carbon ditelluride (Pbcn) was studied in LDA (remark: doubtful), where its mean electron mass equals 0.67 m_e.
La2Fe2SiGe3 (P-1) was studied in HISS, where its density of states within about 0.4 eV of the Fermi level equals 0.350 states/eV per atom.
B4NP2As (Pmm2) was studied in r2SCAN+D3(BJ), where its lattice constant a equals 3.089 Å, its lattice constant b equals 7.120 Å, its lattice constant c equals 5.377 Å, its density equals 2.725 g/cm³, its mean distance to the nearest neighbour equals 1.713 Å and its shortest distance from P to its first shell of neighbours equals 1.740 Å.
tetradymite-type Sb2SeTe2 (R-3m) was studied in HSEsol, where its computed smallest direct gap equals 0.241 eV. Measurements on it find a band gap of 0.34 eV (296 K, optical transmission).
Within OFR2, K5Br4I (C2/m) (same cell size and shape as Tl5Br4I) is found to have a mean electron mass of 0.39 m_e.
L12 NbRu3 (Pm-3m) (+2.4% uniaxial strain along [110]) was studied in r2SCAN (remark: doubtful), where its energy relative to the unstrained cell equals 7.610 meV/atom.
SrBi2S4 (R-3m) was studied in LDA, where its hole mass (harmonic mean over directions) equals 0.259 m_e, its shear modulus (Hill average) equals 31.36 GPa, its Young's modulus (Hill average) equals 79.34 GPa, its elastic constant C11 equals 107.7 GPa and its elastic constant C12 equals 33.49 GPa.
Within EAM (force field), Ni4Au2Ag3 (C2/m) is found to have a shear modulus (Hill average) of 34.27 GPa, a Young's modulus (Hill average) of 94.90 GPa, a Poisson's ratio (Hill average) of 0.385, a longitudinal speed of sound in a polycrystal of 3.903 km/s, a transverse speed of sound in a polycrystal of 1.690 km/s and an elastic Debye temperature of 232.3 K.
PbTiAs2O8 (C2/m) (under biaxial strain of +3% in the (010) plane) was studied in PBEsol, where its energy relative to the unstrained cell equals 6.381 meV/atom and its mean in-plane stress, positive in tension equals 2.654 GPa.
Within HSE06, SrTaH7 (P21/m) (at p = 12 GPa) is found to have a computed smallest direct gap of 2.048 eV.
Within LAK, BaMgAg2Nb2O8 (P-3) (remark: doubtful: it includes the strain energy of another functional's geometry) is found to have an energy of formation of -2.42 eV/atom.
Zn4GeTeSe4 (I4/m) was studied in r2SCAN, where its volume equals 20.3 Å³/atom.